Calculated properties

[WC] anatase TiO2 (I41/amd), -0.8% uniaxial strain along [001]: calculated direct band gap = 2.416 eV; vs expt.: unstrained TiO2 (anatase, I41/amd): smallest direct gap 3.98 eV (experiment quoted from earlier work)
[LDA] half-Heusler HfPtGe, external pressure of 5 GPa: calculated direct band gap = 1.736 eV
[GAM] Ca1 In1 Li1 S3 (C2/m): calculated direct band gap = 1.959 eV
[LDA] O9 Se4 (R-3), ε_biax = -2% in the (0001) plane: calculated direct band gap = 1.806 eV